PBEsol gives the tantalum tin oxide Ta2SnO6 [C2/m, no. 12] a mean atomic volume of 14.4 Å3/atom. Experimentally, Ta2SnO6 (Cc) has a volume of 12.85 Å³/atom (diffraction).
PET-OMat-S (machine-learned potential) gives the (100) surface of RuIn3 [P42/mnm] (17.5 Å film) a surface energy γ of 1.31 J m⁻².
MVS predicts that Al5GaP4As2 [Cm] has a theoretical band gap of 1.99 eV.
PBEsol predicts that a (100) slab of Co-Pd-Ni compound CoPdNi2 [I-4m2, no. 119] (5.4-Å-thick slab) has an average nearest-neighbour interatomic distance of 2.478 Å, a distance between the top and bottom atomic planes of the slab of 3.686 Å and a shortest nearest-neighbor distance of 2.453 Å.
HISS gives Te substituting for Ta in Ta2VO6 [P42/mnm] (25% Te) (remark: not the ground state) a theoretical E_LUMO − E_HOMO of 2.281 eV, a total spin moment per cell of 5 Bohr magnetons and a largest on-site spin moment of 2.342 Bohr magnetons.
HSE06 gives a neutral Zn interstitial in Hf3Pt2PdZnIn2 [Cm, no. 8] (calculated in a cell of 27 atoms) a density of states within about 0.4 eV of the Fermi energy of 0.247 states/eV per atom.
PBEsol predicts that the Y-Pt-Ag compound YPtAg [Cmcm, no. 63] has a formation energy from the elements of -0.81 eV/atom.
r2SCAN gives a neutral Mg antisite on the Zn site (site 1 of 3) in magnesium cadmium zinc telluride MgCd2Zn3Te6 [Cm, no. 8] (calculated in a cell of 36 atoms) an average outward displacement of the defect's nearest neighbors of 0.110 Å and a maximum host-atom displacement of 0.112 Å.
HSE06+D3(BJ) predicts that a neutral Te antisite on the Mo site (next to 2 S, 3 Se and 1 Te) in Mo4S2Se5Te [Pm, no. 6] (calculated in a cell of 24 atoms) has a theoretical largest Eg near the Fermi energy of 0.438 eV and a theoretical E_LUMO − E_HOMO of 0.438 eV.
r2SCAN gives Sc2Ti6AsP3 [Amm2, no. 38] a density of states within about 0.4 eV of the Fermi energy of 0.747 states/eV per atom and an enthalpy of mixing ΔH_mix from the I4mm end members ScTi3As2 and ScTi3P2 of 2.105 meV atom⁻¹.
EAM (force field) predicts that the Fe-Ni-Pt compound FeNiPt5 [Imm2, no. 44] has a bulk modulus K of 258 GPa.
LDA predicts that Pb3SeTe2(010) [C2/c, no. 15] (13.4-Å-thick slab) has a conduction band minimum below the vacuum level of 4.13 eV.
r2SCAN+SOC gives a neutral Pt antisite on the Pd site (site 2 of 7) in Pt-Pd-Bi compound PtPd14Bi [Amm2, no. 38] (pure-element reservoirs, 32-atom supercell) (remark: doubtful: it includes the strain energy of another functional's geometry) a ΔEf of -0.06 eV.
PBEsol gives Ca4PBr5 [C2/m, no. 12] an elastic-constant Debye temperature TD of 215.1 K.
HSE03 predicts that a (100) slab of Ta-Mn-Pt compound TaMnPt2 [I4/mmm, no. 139] (5.8-Å-thick slab) has a work function of 4.60 eV.
r2SCAN+SOC predicts that the (010) surface of TiMoAl2 [Imm2] (12.6 Å film) has a surface energy γ of 1.98 J m⁻².
r2SCAN gives Ti11SbAl4C8 [Pm, no. 6] (two dopants in close proximity) a density of states within about 0.4 eV of the Fermi energy of 0.345 states/eV per atom and a pair interaction energy (negative = attractive) of 0.165 eV.
r2SCAN predicts that a neutral missing Ta atom (next to 1 Ta and 7 W) in Ta-W compound Ta3W13 [Amm2, no. 38] (32-atom supercell, Ta-rich conditions) has a ΔEf of 4.85 eV.
r2SCAN+rVV10 predicts that the (11-20) surface of MnPbTeO6 [P312] (10.2 Å film) (remark: not the ground state) has a largest on-site spin moment of 2.587 Bohr magnetons.
r2SCAN predicts that BaAl4SeS6 [P1, no. 1] (middle dopant–dopant configuration) (remark: doubtful: the reference from which the result counts may be unsound) has a pair interaction energy (negative = attractive) of -0.030 eV.
r2SCAN+D3(BJ) gives a sheet of Ta2BSe2 [R-3m] (1 layer) a cleavage energy of 0.53 J m⁻².
SOGGA gives a W-on-Ni substitution in Fe-Pt-Ni compound FePt2Ni [P4/mmm, no. 123] (1-in-8 replacement) (remark: doubtful: it includes the strain energy of another functional's geometry) a substitutional energy of -0.13 eV.
SevenNet-l3i5 (machine-learned potential) gives Li4SeO5(001) [C2/c, no. 15] (3.9-Å-thick slab) a surface energy γ of 0.65 J m⁻².
LDA gives Pb3S2Se(010) [C2/c, no. 15] (19.0-Å-thick slab) a conduction band minimum below the vacuum level of 4.32 eV.
PBE0-1/3 predicts that a Sn-on-Si substitution in Ge5Si [P-6m2, no. 187] (1-in-8 replacement) has a theoretical largest Eg near the Fermi energy of 1.712 eV and a theoretical E_LUMO − E_HOMO of 1.712 eV.
r2SCAN gives a neutral Cd antisite on the Te site (next to 1 Cd and 3 Mg) in Mg2Cd3Se3Te2 [Cm, no. 8] (pure-element reservoirs, 30-atom supercell) a ΔEf of 4.22 eV.
LDA gives a Ge-on-N substitution in Zr2N2Se [P63/mmc, no. 194] (1-in-16 replacement) (remark: doubtful: it includes the strain energy of another functional's geometry) a substitutional energy of 6.70 eV.
SOGGA predicts that a neutral missing Cl atom in Rb2GeClBr3 [Immm, no. 71] (pure-element reservoirs, 35-atom supercell) (remark: doubtful: it includes the strain energy of another functional's geometry) has a ΔEf of 3.07 eV.
rMS-RPBEl predicts that a neutral Pt antisite on the vanadium site (site 1 of 4) in V-Pt compound V15Pt [Pm-3m, no. 221] (calculated in a cell of 32 atoms) has a density of states within about 0.4 eV of the Fermi energy of 1.213 states/eV per atom.
HSE12s predicts that a (100) slab of hafnium tantalum niobium oxide Hf2TaNbO8 [Cmm2, no. 35] (10.2-Å-thick slab) (remark: doubtful: a label or description may not fit the structure that was computed) has a density of states within about 0.2 eV of the Fermi energy of 0.192 states/eV per atom.
r2SCAN gives a neutral Ta vacancy in TaMnCo2 [Fm-3m] (32-atom cell) a density of states within about 0.4 eV of the Fermi energy of 0.499 states/eV per atom, an electron spin polarization in an energy window around EF of 47.07 %, a total spin moment per cell of 43.74 Bohr magnetons and a largest on-site spin moment of 3.586 Bohr magnetons.
HSE06+D3(BJ) gives a neutral Ga antisite on the Te site (site 3 of 3) in SbGaTe3 [P-1, no. 2] (calculated in a cell of 30 atoms) a theoretical largest Eg near the Fermi energy of 0.641 eV and a theoretical E_LUMO − E_HOMO of 0.000 eV.